Simulation summary

r2SCAN meta-GGA run on Y₃IrNi₂Al₃ [P-62m] finished: average volume per atom = 18.6 A^3/atom
GGA-PBEsol run on Sr₃In₂As₄ [C2/m] finished: average volume per atom = 29.5 A^3/atom
PET-OMat-S (machine-learned potential) run on Hf₄InC₂Sb [P-6m2] finished: average volume per atom = 17.6 A^3/atom
GGA-PBEsol run on Cu2TiF6 [P-31m] finished: average volume per atom = 11.7 A^3/atom
r2SCAN meta-GGA run on Cd₂Hg₂SSe₃ [Amm2] finished: average volume per atom = 28.4 A^3/atom
GFN1-xTB (tight binding) run on W₆Se₃S [Amm2] finished: average volume per atom = 17.0 A^3/atom
r2SCAN meta-GGA run on Ba₃Si₂As₄ [C2/c] finished: average volume per atom = 30.7 A^3/atom [experiment: volume 30.00 Å³/atom (diffraction)]
EAM (force field) run on FeCo₃Pd₃ [Imm2] finished: average volume per atom = 12.9 A^3/atom
HSE06 hybrid DFT run on BaSbO₃ [R-3] finished: average volume per atom = 15.1 A^3/atom
HSE06 hybrid DFT run on Ag₂ZnBr₄ [P-42m] finished: average volume per atom = 32.0 A^3/atom
DFT-LDA run on Cd3ZnS3Te [Pm] finished: average volume per atom = 24.4 A^3/atom
PET-OMAD-S+D3(BJ) (machine-learned potential) run on Ga₅PAs₃Sb [Cm] finished: average volume per atom = 22.4 A^3/atom
GGA-PBEsol run on copper cadmium germanium selenide [Fmm2] finished: average volume per atom = 22.6 A^3/atom
r2SCAN meta-GGA run on AgCu₂Sn₄ [R-3m] finished: average volume per atom = 21.4 A^3/atom
PET-MAD-S 1.6 (machine-learned potential) run on NaICl₂ [P6₃/mmc] finished: average volume per atom = 31.9 A^3/atom
MACE-MPA-0 (machine-learned potential) run on BaAuSn [P6₃/mmc] finished: average volume per atom = 32.8 A^3/atom
MS1 run on InGaS₂ [I4/mcm] finished: average volume per atom = 23.9 A^3/atom
PET-OMAD-S (machine-learned potential) run on Ti4AuIn3 [P4/mmm] finished: average volume per atom = 17.9 A^3/atom
PET-OMAD-S (machine-learned potential) run on VW₅Mo₆ [Immm] finished: average volume per atom = 15.3 A^3/atom
MACE-MPA-0 (machine-learned potential) run on MgFe₄Rh₅ [P4/mmm] finished: average volume per atom = 14.0 A^3/atom
GGA-PBEsol run on Mg2La2N2SO [Pm] finished: average volume per atom = 18.3 A^3/atom
r2SCAN meta-GGA run on bismuth(III) selenide [P2₁/m] finished: average volume per atom = 31.9 A^3/atom [experiment: Bi2Se3 (R-3m): volume 28.38 Å³/atom (diffraction)]
DFT-LDA run on IrN2 [P21/c] finished: average volume per atom = 8.9 A^3/atom
SevenNet-0 (machine-learned potential) run on YNbN2 [Pnma] finished: average volume per atom = 12.9 A^3/atom